compound  space group  functional  remark  highest Γ-point phonon frequency [cm⁻¹]  experimental value
ErNbO4  C2/c  DFT (r2SCAN)  without LO-TO splitting  814  -
orthorhombic Ge4Se9  Pca21  r2SCAN+rVV10  without LO-TO splitting  327  -
cubic ZrS2 (zirconium disulfide)  Fd-3m  DFT (r2SCAN)  without LO-TO splitting  330  ZrS2 (P-3m1): highest zone-centre phonon 335 cm⁻¹ (Raman at room temperature)
tetragonal K4CoO4  P42/nmc  r2SCAN+U  without LO-TO splitting  655  -
trigonal Al2CrF9  P-3m1  r2SCAN+U  without LO-TO splitting  757  -
monoclinic AgVO2F2  P21/m  DFT (r2SCAN)  has imaginary modes; without LO-TO splitting  1015  -
monoclinic Fe3OF5  C2/m  r2SCAN+U  without LO-TO splitting  736  -
tetragonal Zr2Ag  I4/mmm  DFT (r2SCAN)  without LO-TO splitting  204  -